formula; symmetry; system; theory; remark; result; experiment
CoNi3Si4; Pm; +2% biaxial strain in the (100) plane; DFT-PBEsol; -; "a-axis length 5.040 Å; unit-cell parameter b 3.304 Å; unit cell dimension c 5.738 Å; volumetric mass density 6.035 g/cm³; mean nearest-neighbour (NN) spacing 2.265 Å; shortest Ni–X distance (X in the first shell) 2.258 Å"; -
Co2MoB4; Immm, orthorhombic; -; DFT-r2SCAN; -; D(E) averaged from about 0.2 eV below to about 0.2 eV above EF 0.249 states/eV per atom; -
TaMo3S5Se3; P3m1; +3% biaxial strain in the (0001) plane, other dimensions held; r2SCAN+D3(BJ); -; "strain-induced change in total energy 26.21 meV per atom; average of the two in-plane principal stresses (tension taken as positive) 7.085 GPa"; -
Ni10ZrSr; P6/mmm, hexagonal; -; DFT-PBEsol; -; "D(E) averaged from about 0.4 eV below to about 0.4 eV above EF 1.199 states/eV per atom; DOS spin polarization near EF -32.70 %; maximum site-projected spin moment 0.355 Bohr magnetons"; -
CoMn3Si4; R3, rhombohedral; -; WC; -; calculated VBM–CBM gap 0.00 eV; -
NiCoSi4; P4/mmm, tetragonal; +0.5% biaxial strain in the (001) plane; DFT-PBE; -; out-of-plane strain normal to (001) -0.578 %; -
LiSi; Immm, orthorhombic; -; PET-OMat-S (machine-learned potential); -; volume per atom 19.1 A^3/atom; LiSi (I41/a): volume = 15.70 Å³/atom (293 K, diffraction)
Se; Pm-3m, cubic; -; PBE+D3(BJ); -; volume per atom 21.7 A^3/atom; Se (P21/c): volume = 29.81 Å³/atom (299 K, diffraction)
Ga6Te3Se2S; -; 2D form, +3% uniaxial strain along a shortest lattice vector; DFT-PBE; doubtful; ionization energy 5.56 eV; -
In2S3; R-3c, rhombohedral; -; DFT-PBE; -; "volumetric mass density 4.722 g/cm³; mean nearest-neighbour (NN) spacing 2.592 Å; a-axis length 6.662 Å; unit cell dimension c 17.88 Å; average of the 6 shortest interatomic distances from the In site 2.663 Å"; "a = 6.561, c = 17.57 Å (diffraction); In2S3 (β, I41/amd): density = 4.63 g/cm³ (300 K)"
Sn2Ge2Se3Te; Pm, monoclinic; +1.6% uniaxial strain along [010]; rev-vdW-DF2; doubtful; distance from tin to the furthest atom in its first coordination sphere 3.506 Å; -
HfO2; Pca21, orthorhombic; +2% uniaxial strain along [100]; DFT-PBEsol; -; volume per atom 11.0 A^3/atom; unstrained HfO2 (P21/c): volume = 11.53 Å³/atom (diffraction)
AlPS4; I222, orthorhombic; -; DFT (LDA); doubtful: it relaxed to a cell whose proportions differ from the given one's by over 8%; calculated VBM–CBM gap 1.95 eV; -
BiLiTl2Cl6; P4/mmm, tetragonal; on the lattice of Cs2LiBiCl6; DFT-PBEsol; -; "mean nearest-neighbour (NN) spacing 2.783 Å; average of the 17 shortest interatomic distances from the Tl site 3.928 Å"; -
PbBaGe2O6; P4/mmm, tetragonal; -; MACE-MPA-0 (machine-learned potential); without LO-TO splitting; highest Γ-point phonon frequency 530 cm⁻¹; -
cinnabar (HgS); -; -0.75% biaxial strain in the (10-10) plane; PET-MAD-S 1.6+D3(BJ) (machine-learned potential); -; volume per atom 23.8 A^3/atom; unstrained HgS (P3221): volume = 23.55 Å³/atom (diffraction)
MoWS2Se2; P-6m2, hexagonal; -; optB88-vdW; -; calculated minimum direct band gap 1.170 eV; MoWS2Se2 (alloy, P63/mmc): optical gap = 1.74 eV (nanostructure, UV-Vis absorbance)
SnGeSi2O8; Cmm2, orthorhombic; -; SevenNet-l3i5+D3(BJ) (machine-learned potential); -; ΔHf -2.15 eV atom⁻¹; -
NiFeB2; Amm2, orthorhombic; +1% biaxial strain in the (001) plane; PET-OMat-S (machine-learned potential); -; "strain-induced change in total energy 2.086 meV per atom; average of the two in-plane principal stresses (tension taken as positive) 4.117 GPa"; -
B2NP; P3m1, trigonal; +1% biaxial strain in the (11-20) plane; DFT (LDA); -; softest optical mode frequency at q = 0 (negative if unstable) 282.1 cm⁻¹; -
PdCo; P4/mmm, tetragonal; -; EAM (force field); -; volume per atom 13.2 A^3/atom; -
Ta2Nb2C3Si; R3m; +1.5% uniaxial strain along [0001]; DFT (LDA); -; volume per atom 12.4 A^3/atom; -
GeSi5; I-4m2, tetragonal; at 2 GPa; Tersoff (force field); without LO-TO splitting; highest Γ-point phonon frequency 540 cm⁻¹; -
SnAg2BaSe4; I222, orthorhombic; -; DFT-PBE; -; volume per atom 29.6 A^3/atom; volume = 27.81 Å³/atom (298 K, diffraction)